First-principles data

With BLYP, we obtain for AgZnVS2O2 [C2] a hole eff. mass (directional harmonic avg.) of 0.801 mₑ.
With GFN1-xTB (tight binding), we obtain for zinc-blende BP [F-43m] (-1.6% uniaxial strain along [001]) a V/N of 11.9 Å^3/atom. In experiments on unstrained BP (F-43m), the volume is 11.77 Å³/atom (diffraction).